How well do first-principles methods describe elpasolite Rb2NaFeF6?

Volume
- lab: 15.15 Å³/atom (293 K, diffraction)
- calculated, PBE+U: 15.98 Å³/atom
- calculated, r2SCAN+U: 15.05 Å³/atom
- calculated, r2SCAN: 15.02 Å³/atom
- calculated, PBEsol: 14.99 Å³/atom
- calculated, BLYP: 16.12 Å³/atom
- calculated, MACE-MPA-0 (machine-learned potential): 16.56 Å³/atom
- calculated, PBE: 15.98 Å³/atom

Lattice constant a
- lab: 8.462 Å (single crystal, 293 K, single-crystal X-ray diffraction)
- lab: 8.465 Å (cubic elpasolite)
- calculated, PBE: 8.614 Å
- calculated, r2SCAN: 8.422 Å
- calculated, PBE+U: 8.614 Å